crystal  space group  system  method  result  lab value
CsH2I  #59  I-site Te, 1 out of 8  r2SCAN  lattice constant a 5.486 Å; lattice constant b 5.676 Å; lattice constant c 8.168 Å; mean distance from the doped site to its 2 nearest neighbours 2.924 Å; change in volume per atom 0.534 %  -
Pt2Pd3Cu  #123  -  PBEsol  lattice constant a 2.750 Å; lattice constant c 11.24 Å; density 15.10 g/cm³; mean distance to the nearest neighbour 2.671 Å; mean distance from Pd to its 12 nearest neighbours 2.718 Å  -
LN-type ZnSnO3  -  -  PBEsol  lattice constant a 5.273 Å; lattice constant c 13.99 Å; density 6.862 g/cm³; mean distance to the nearest neighbour 2.008 Å; mean distance from Sn to its 6 nearest neighbours 2.076 Å  a = 5.262, c = 14.003 Å (powder)
Sc2Se2Te  #71  -  PBEsol  lattice constant a 3.910 Å; lattice constant b 5.320 Å; lattice constant c 12.40 Å; density 4.833 g/cm³; mean distance to the nearest neighbour 2.707 Å; mean distance from Sc to its 6 nearest neighbours 2.737 Å  -